Q: What does DFT-r2SCAN give for orthorhombic UMoC2 (No. 62) (remark: the magnetic order is undecided)?
A: The site magnetic moment (max.) is 0.90 μ_B, the J_s is 0.00 T, the magnitude of the spin polarisation P at the Fermi energy is 0.0 % and the E(lowest non-FM order) − E(FM) is -3 meV per magnetic atom.

Task: estimate the r2SCAN+rVV10 result for orthorhombic Cs2La2CoS5 (No. 63).
Answer: site magnetic moment (max.) 2.31 μ_B, J_s 0.00 T and E(lowest non-FM order) − E(FM) -21 meV per magnetic atom

Task: estimate the DFT-r2SCAN result for Ti3RhCu (I4mm).
Answer: site magnetic moment (max.) 0.60 μ_B, J_s 0.00 T, magnitude of the spin polarisation P at the Fermi energy 0.0 % and E(lowest non-FM order) − E(FM) -3 meV per magnetic atom

Task: estimate the r2SCAN+U result for tetragonal CoSb2O6 (cobalt antimonate) (No. 136).
Answer: site magnetic moment (max.) 2.61 μ_B, J_s 0.00 T and E(lowest non-FM order) − E(FM) -4 meV per magnetic atom
As measured, it has an ordered moment of 3.3 μB (powder, for Co, neutron diffraction).

Task: estimate the DFT-PBE result for Co2U5Ge2N8 (I4/mmm).
Answer: site magnetic moment (max.) 0.68 μ_B, J_s 0.14 T, magnitude of the spin polarisation P at the Fermi energy 60 % and E(lowest non-FM order) − E(FM) 15 meV per magnetic atom

Q: What does DFT-r2SCAN give for LiNi3O4 (Immm) (remark: the magnetic order is undecided)?
A: The site magnetic moment (max.) is 1.57 μ_B, the J_s is 0.01 T, the magnitude of the spin polarisation P at the Fermi energy is 46 % and the E(lowest non-FM order) − E(FM) is -90 meV per magnetic atom.

Task: estimate the r2SCAN+rVV10 result for orthorhombic RbTiI3 (No. 62).
Answer: site magnetic moment (max.) 1.55 μ_B, J_s 0.00 T and E(lowest non-FM order) − E(FM) -110 meV per magnetic atom

Q: What does DFT-r2SCAN give for cubic Ti2TcFe (No. 225)?
A: The site magnetic moment (max.) is 1.39 μ_B, the J_s is 0.10 T, the magnitude of the spin polarisation P at the Fermi energy is 40 % and the E(lowest non-FM order) − E(FM) is 54 meV per magnetic atom.

Task: estimate the DFT-r2SCAN result for monoclinic Fe8Rh3Al (No. 6).
Answer: site magnetic moment (max.) 3.14 μ_B, J_s 1.90 T, magnitude of the spin polarisation P at the Fermi energy 50 % and E(lowest non-FM order) − E(FM) 71.2 meV per magnetic atom

Task: estimate the DFT-r2SCAN result for rhombohedral BaSrFe2O6 (No. 166).
Answer: site magnetic moment (max.) 3.58 μ_B, J_s 0.28 T and E(lowest non-FM order) − E(FM) -42 meV per magnetic atom

Task: estimate the DFT-r2SCAN result for tetragonal Ba7Mn16P16 (No. 123).
Answer: site magnetic moment (max.) 3.65 μ_B, J_s 0.00 T, magnitude of the spin polarisation P at the Fermi energy 0.0 % and E(lowest non-FM order) − E(FM) -447 meV per magnetic atom

Task: estimate the r2SCAN+rVV10 result for cubic Cs2PbNiCl6 (No. 225).
Answer: site magnetic moment (max.) 1.57 μ_B, J_s 0.00 T and E(lowest non-FM order) − E(FM) -26 meV per magnetic atom

Q: What does r2SCAN+U+rVV10 give for rhombohedral YNiO3 (yttrium nickelate) (No. 148)?
A: The site magnetic moment (max.) is 1.46 μ_B, the J_s is 0.22 T and the E(lowest non-FM order) − E(FM) is 28 meV per magnetic atom.
In experiments on YNiO3 (monoclinic perovskite, P21/c), the ordered moment is 1.4 μB (for Ni, Ni2+ site of charge-disproportionated structure).

Q: What does DFT-r2SCAN give for orthorhombic K2Mn4SnTe3 (No. 38)?
A: The site magnetic moment (max.) is 4.19 μ_B, the J_s is 0.00 T and the E(lowest non-FM order) − E(FM) is -316 meV per magnetic atom.

Task: estimate the DFT-r2SCAN result for hexagonal ScNi5 (No. 191).
Answer: site magnetic moment (max.) 0.52 μ_B, J_s 0.30 T, magnitude of the spin polarisation P at the Fermi energy 51 % and E(lowest non-FM order) − E(FM) 24 meV per magnetic atom

Task: estimate the r2SCAN+U result for rhombohedral Mn2CrOsO6 (No. 146).
Answer: site magnetic moment (max.) 4.04 μ_B, J_s 0.43 T and E(lowest non-FM order) − E(FM) -9 meV per magnetic atom

Task: estimate the DFT-r2SCAN result for GdBiF6 (P21/m).
Answer: site magnetic moment (max.) 6.89 μ_B, J_s 0.79 T and E(lowest non-FM order) − E(FM) 0.0 meV per magnetic atom

Q: What does DFT-r2SCAN give for goethite (iron oxyhydroxide) (No. 62)?
A: The site magnetic moment (max.) is 3.76 μ_B, the J_s is 0.00 T and the E(lowest non-FM order) − E(FM) is -257 meV per magnetic atom.
Experiment gives it an ordered moment of 3.8 μB (goethite, for Fe) and a saturation magnetisation of 0.0025 T (α, goethite, 298 K, approximate, weak ferromagnetism of antiferromagnet).

Q: What does DFT-PBE give for EuIrBi (Pnma)?
A: The site magnetic moment (max.) is 6.65 μ_B, the J_s is 0.00 T, the magnitude of the spin polarisation P at the Fermi energy is 0.0 % and the E(lowest non-FM order) − E(FM) is -1 meV per magnetic atom.

Q: What does r2SCAN+U give for monoclinic LiV4O5 (No. 6) (remark: the magnetic order is undecided)?
A: The site magnetic moment (max.) is 2.09 μ_B, the J_s is 0.00 T, the magnitude of the spin polarisation P at the Fermi energy is 0.0 % and the E(lowest non-FM order) − E(FM) is -231.7 meV per magnetic atom.

Task: estimate the DFT-r2SCAN result for orthorhombic Pt2RhO6 (No. 58) (remark: the magnetic order is undecided).
Answer: site magnetic moment (max.) 0.37 μ_B, J_s 0.12 T, magnitude of the spin polarisation P at the Fermi energy 98 % and E(lowest non-FM order) − E(FM) 3 meV per magnetic atom

Q: What does DFT-r2SCAN give for monoclinic Sr2Co2O5 (No. 9)?
A: The site magnetic moment (max.) is 2.69 μ_B, the J_s is 0.00 T and the E(lowest non-FM order) − E(FM) is -94 meV per magnetic atom.
As measured, SrCoO2.5 (Ima2) has an ordered moment of 3.12 μB (for Co, give or take 0.13, the larger of two, on the octahedral site, at 10 K, by neutron diffraction, on a powder).

Q: What does r2SCAN+U give for Mn2V5O8 (C2/m)?
A: The site magnetic moment (max.) is 3.88 μ_B, the J_s is 0.21 T and the E(lowest non-FM order) − E(FM) is -199 meV per magnetic atom.

Task: estimate the r2SCAN+U+rVV10 result for orthorhombic Fe2O2(OH)Cl (No. 31).
Answer: site magnetic moment (max.) 3.89 μ_B, J_s 0.00 T and E(lowest non-FM order) − E(FM) -207.9 meV per magnetic atom